| formula | symmetry | system | theory | volume [Å^3/atom] | expt. |
|---|---|---|---|---|---|
| NaRhAs | P2_13 | - | PBEsol | 21.9 | - |
| CoAlY | Pnma | - | PET-OMat-S (machine-learned potential) | 18.0 | - |
| AuPbSb | F-43m | - | r2SCAN | 27.5 | - |
| CH4P2S | P2_12_12 | at p = 0.5 GPa | rVV10 | 14.4 | - |
| SnC | P63/mmc | - | rev-vdW-DF2 | 20.8 | - |
| Hg3S2Se | P-4m2 | - | Stillinger-Weber (force field) | 26.1 | - |
| trinickel carbide | P6_322 | (10-10)-plane biaxial strain: +2.25% | PBEsol | 9.7 | - |
| CdZn3Se4 | I-42m | - | LDA | 22.7 | - |
| RuPt6Ag3 | P3m1 | - | HSE06 | 15.5 | - |
| C16H11IS | P1 | - | HSE06+D3 | 11.8 | - |
| CdMg5Se6 | P3m1 | - | PBEsol | 26.5 | - |
| C3H6N2S | P2_1/c | at p = 1 GPa | r2SCAN+D3(BJ) | 8.7 | C3H6N2S (P21/c) at ambient pressure: volume 9.55 Å³/atom (120 K, diffraction) |
| NaAuTe2 | C2/m | - | PBEsol | 31.3 | - |
| Ca2Ni2O5 | P4/mmm | - | HSE06 | 10.9 | - |
| IrGe | P6_3mc | - | optB88-vdW | 21.5 | IrGe (Pnma): volume 15.37 Å³/atom (diffraction) |
| RePt3O6 | Cmmm | - | SOGGA | 11.2 | - |